Computed values

We ran PBEsol on double perovskite Ba2CdWO6 (Fm-3m) (remark: without LO-TO splitting) and found that its top zone-centre optical mode is 835 1/cm. Experimentally, it has a highest zone-centre phonon of 845 cm⁻¹ (powder, Raman).
We ran PET-OMAD-S (machine-learned potential) on Cd3In2GaP3Se3 (Cm) and found that its G_VRH is 24.71 GPa, its Hill Young's modulus EH is 65.09 GPa, its ω_max(Γ) of the simulation cell is 340.2 1/cm, its energy relative to the composition-weighted average of CdInPSe and CdGaPSe in their R3m forms is -2.710 meV per atom, its ν_VRH is 0.317 and its polycrystalline longitudinal elastic wave velocity vl is 4.202 km s⁻¹.
When 6H-SiC (P63mc) is calculated with HSE06, the calculated lowest direct band-gap energy E_dir is 4.154 eV. As measured, SiC (3C, F-43m) has a smallest direct gap of 6.0 eV (298 K).
We ran PBEsol on CsLiZrF6 (P312) and found that its elastic stiffness constant C13 is 14.29 GPa, its elastic stiffness constant C33 is 34.17 GPa, its elastic stiffness constant C44 is 10.30 GPa, its ν_VRH is 0.312, its polycrystalline longitudinal elastic wave velocity vl is 3.265 km s⁻¹ and its transverse acoustic velocity vT in polycrystalline form is 1.707 km s⁻¹.
We ran r2SCAN on IrCu2Al4 (Cmmm) and found that its dimensionless electron–phonon coupling λel-ph is 0.236 and its electron MFP at room temperature is 20.34 nm.
When TaAl₂ (P6₂22) (10 GPa) is calculated with MS-PBEl, the near-Fermi-level density of states (DOS, window half-width ≈ 0.2 eV) is 0.657 states/eV per atom.
When Nb₂VN₃ (Amm2) is calculated with PBEsol (remark: doubtful), the dimensionless electron–phonon coupling λel-ph is 0.108 and the electron MFP at room temperature is 15.50 nm.
When RuPt (P4/mmm) (on the lattice of CoPt) is calculated with r2SCAN, the average nearest-neighbor distance ⟨dNN⟩ is 2.656 angstrom and the average nearest-neighbor distance at the 12-coordinate Ru site is 2.662 angstrom.
We ran PBEsol on zinc-blende SiGe and found that its G_VRH is 57.32 GPa, its Hill Young's modulus EH is 139.1 GPa, its elastic stiffness constant C11 is 138.1 GPa, its elastic stiffness constant C12 is 52.47 GPa and its elastic stiffness constant C44 is 69.67 GPa.
When Ge₂Zn₃O₅ (Cm) is calculated with PBEsol, the orientationally averaged effective hole mass (harmonic average) is 1.814 mₑ, the G_VRH is 17.62 GPa, the Hill Young's modulus EH is 45.24 GPa, the ν_VRH is 0.284 and the polycrystalline longitudinal elastic wave velocity vl is 3.316 km s⁻¹.
When MgAuZn2Se4 (I-42m) (+1.2% biaxial strain in the (001) plane) is calculated with r2SCAN, the lattice parameter along the a axis is 5.698 angstrom, the cell length c is 12.05 angstrom, the crystal density is 5.672 g cm⁻³, the average nearest-neighbor distance ⟨dNN⟩ is 2.485 angstrom, the shortest bond length from Zn to its first coordination sphere is 2.455 angstrom and the largest Zn–ligand distance in the first coordination shell is 2.455 angstrom.
We ran r2SCAN on CsKPbF₆ (P312) (remark: without LO-TO splitting) and found that its top zone-centre optical mode is 499 1/cm.
When Ag₂ZnSiO₄ (I4̄2m) is calculated with r2SCAN, the lattice parameter along the a axis is 4.324 angstrom, the cell length c is 10.95 angstrom, the crystal density is 6.055 g cm⁻³ and the average nearest-neighbor distance ⟨dNN⟩ is 1.860 angstrom.
When Mg₆SnAl (P4/mmm) is calculated with r2SCAN, the formation energy per atom is -0.06 eV atom⁻¹.
We ran PET-OMat-S (machine-learned potential) on InAl₃BAs₅ (R3m) and found that its G_VRH is 35.48 GPa, its Hill Young's modulus EH is 90.46 GPa, its elastic stiffness constant C11 is 111.6 GPa, its elastic stiffness constant C12 is 42.18 GPa, its elastic stiffness constant C13 is 37.69 GPa and its elastic stiffness constant C33 is 147.5 GPa.
We ran DD-RSH-CAM on TlYS₂ (R3m) (in the CsYS₂ lattice) and found that its calculated E_gap is 2.55 eV.